Within r²SCAN, Al2GeO (I-42d) is found to have a lattice constant a of 4.882 Å, a lattice constant c of 10.52 Å, a density of 3.776 g/cm³ and a mean distance to the nearest neighbour of 2.079 Å.
Co3Ni (I4/mmm) was studied in r²SCAN, where its lattice constant a equals 3.507 Å, its lattice constant c equals 13.88 Å, its density equals 9.163 g/cm³, its mean distance to the nearest neighbour equals 2.463 Å, its shortest distance from Ni to its first shell of neighbours equals 2.460 Å and its longest distance from Ni to its first shell of neighbours equals 2.480 Å.
LiSc2BiO6 (R3) (under biaxial strain of -0.75% in the (0001) plane) was studied in HSE, where its lattice constant a equals 5.315 Å, its lattice constant c equals 14.46 Å, its density equals 5.661 g/cm³, its mean distance to the nearest neighbour equals 2.052 Å, its shortest distance from Li to its first shell of neighbours equals 2.071 Å and its longest distance from Li to its first shell of neighbours equals 2.071 Å.
Within HSE, Zn4SeSTe2 (C2) is found to have a lattice constant a of 8.277 Å, a lattice constant b of 11.67 Å, a lattice constant c of 5.853 Å, a density of 5.213 g/cm³ and a mean distance to the nearest neighbour of 2.458 Å.
Within r²SCAN, Sr2AuZn3 (Imm2) is found to have a lattice constant a of 4.529 Å, a lattice constant b of 8.513 Å, a lattice constant c of 7.786 Å, a density of 6.288 g/cm³ and a mean distance to the nearest neighbour of 2.833 Å.
When ZnTiO3 (R-3) is measured, a = 5.078, c = 13.924 Å (single crystal, single-crystal X-ray diffraction) and the density is 5.12 g/cm³ (298 K). Within HSE, ilmenite-type ZnTiO3 is found to have a lattice constant a of 5.073 Å, a lattice constant c of 13.93 Å, a density of 5.174 g/cm³, a mean distance to the nearest neighbour of 1.900 Å, a shortest distance from O to its first shell of neighbours of 1.867 Å and a longest distance from O to its first shell of neighbours of 2.245 Å.
Experimentally, unstrained BaFeO3 (cubic perovskite, Pm-3m) has a = 3.97 Å (powder). Experimentally, unstrained BaFeO3 (perovskite type) has a density of 6.303 g/cm³ (X-ray cell volume). cubic BaFeO3 (+1.2% [111] uniaxial strain) was studied in r²SCAN, where its lattice constant a equals 3.951 Å, its density equals 6.495 g/cm³, its mean distance to the nearest neighbour equals 2.136 Å, its shortest distance from Fe to its first shell of neighbours equals 1.975 Å, its longest distance from Fe to its first shell of neighbours equals 1.975 Å and its mean transverse strain equals -0.232 %.
Within GGA-PBEsol, NiPt2Cu3 (Pmmm) is found to have a lattice constant a of 2.677 Å, a lattice constant b of 3.545 Å, a lattice constant c of 7.922 Å, a density of 14.12 g/cm³ and a mean distance to the nearest neighbour of 2.558 Å.